compound  symmetry  system  functional  remark  result  observed
HfZrTi2Si8  Amm2  +2% biaxial strain in the (001) plane  r²SCAN  -  average DOS within approximately ±0.4 eV of the Fermi level 0.266 states/eV per atom; strain energy E$_{s}$ 11.82 meV per atom; mean in-plane stress σ$_{∥}$ (positive = tensile) 6.031 GPa  -
trigonal CrMoN$_{2}$  #164  under biaxial strain of -1% in the (10$\bar{1}$0) plane  GGA-PBE  doubtful  calculated E$_{g}$ 0.00 eV  -
BaMnSb2  I4/mmm  -1.5% uniaxial strain along [001]  GGA-PBEsol  -  magnetic moment 0.00 μB per atom  -
monoclinic Ca$_{2}$YInTe$_{5}$  #4  -  GGA-PBE  -  effective mass of electrons 0.29 m₀  -
MoTe$_{2}$  -  freestanding sheet, +4% in-plane biaxial strain  GGA-PBEsol  -  minimum optical phonon frequency ω$_{min}$ at the Γ point (imaginary modes negative) 115.5 1/cm  -
trigonal Se  #152  -  LDA  -  calculated min. direct gap 0.417 eV  smallest direct gap 1.95 eV (at an unstated temperature)
cubic Ni$_{21}$Pb$_{2}$C$_{6}$  #225  -  GGA-PBE  -  unit-cell edge length a 10.55 Å  -
Pt  Fm-3m  -  revPBE  -  atomic volume 15.8 Å³/atom  volume 15.09 Å³/atom (diffraction)
tetragonal Ba$_{2}$AlTaO$_{6}$  #123  [100]–[001] shear strain: +5.4%  r²SCAN  -  mean nearest-neighbour distance 2.121 Å; shortest Al–neighbor distance in the first coordination shell 2.003 Å; longest Al bond length in the first coordination shell 2.033 Å  -
eta2-AlCu  #12  +0.8% [100] uniaxial strain  EAM (force field)  -  strain energy E$_{s}$ 0.528 meV per atom; uniaxial stress (tension positive) 1.600 GPa  -
tetragonal Mn$_{2}$RhCo$_{5}$B$_{2}$  #127  -  GGA-PBE  -  enthalpy of formation -0.11 eV/atom  -
orthorhombic Cs$_{2}$PtI$_{3}$F$_{3}$  #42  -  GGA-PBEsol  doubtful: the gap is so narrow that the bands may be inverted  effective mass of electrons 0.21 m₀  -
hexagonal ordered V$_{5}$Sn$_{1.5}$Si$_{1.5}$  #189  -  r²SCAN  -  average DOS within approximately ±0.4 eV of the Fermi level 0.737 states/eV per atom  -
rhombohedral LaYAl$_{2}$O$_{6}$  #155  -  GGA-PBE  -  effective mass of electrons 1.30 m₀  -
trigonal AlBN$_{2}$  #156  under biaxial strain of -2.4% in the (0001) plane  SevenNet-l3i5 (machine-learned potential)  -  atomic volume 8.0 Å³/atom  -
orthorhombic tridymite (SiO$_{2}$)  #20  under biaxial strain of +2% in the (001) plane  GGA-PBE  -  minimum optical phonon frequency ω$_{min}$ at the Γ point (imaginary modes negative) 41.08 1/cm  -